{"compound": "wurtzite LiF", "method": "PBE", "calculated minimum vertical band gap [eV]": 7.651, "experiment": "LiF (Fm-3m): band gap = 14.0 eV (approximate value)"}
{"compound": "Cu2GaAlO4", "space_group": "P-3m1", "system": "(0001) in-plane biaxial strain of +1.2%", "method": "GW (G₀W₀@PBE)", "calculated minimum vertical band gap [eV]": 3.062}
{"compound": "Ruddlesden-Popper Ba2SnO4", "space_group": "I4/mmm", "method": "HSE06@PBE", "calculated minimum vertical band gap [eV]": 4.385}
{"compound": "PbZrO3", "space_group": "Amm2", "method": "r2SCAN", "calculated minimum vertical band gap [eV]": 3.353}
{"compound": "Mg2CdZn2O5", "space_group": "R3m", "system": "under uniaxial strain of -2% in the [11-20] direction", "method": "PBE", "calculated minimum vertical band gap [eV]": 0.660}
{"compound": "Cu2InGaO4", "space_group": "P-3m1", "system": "(0001) in-plane biaxial strain of -1.2%", "method": "HSE06", "calculated minimum vertical band gap [eV]": 2.814}
{"compound": "Ga3AlO6", "space_group": "R3", "method": "HSE06@PBE", "calculated minimum vertical band gap [eV]": 5.227, "experiment": "Al0.5Ga1.5O3 (alloy, monoclinic beta, C2/m): band gap = 5.15 eV (film, XPS energy loss onset)"}
{"compound": "LaSbIn2O6", "space_group": "P-3m1", "system": "at p = 1.5 GPa", "method": "HSE06@PBE", "calculated minimum vertical band gap [eV]": 3.430}
{"compound": "SnGe3Se3Te", "space_group": "Pm", "system": "[100]–[010] shear strain: +1.8%", "method": "HSE06@PBE", "calculated minimum vertical band gap [eV]": 0.881}
{"compound": "Hf2S3O", "space_group": "P2_1", "method": "PBEsol", "calculated minimum vertical band gap [eV]": 1.532}
{"compound": "CsRbBa2Cl6", "space_group": "P4/mmm", "system": "in the unit cell of CsRbPb2Cl6", "method": "PBE", "calculated minimum vertical band gap [eV]": 4.699}
{"compound": "Ge2N2O", "space_group": "Cmc2_1", "system": "(010) in-plane biaxial strain of -1%", "method": "rSCAN", "calculated minimum vertical band gap [eV]": 3.264}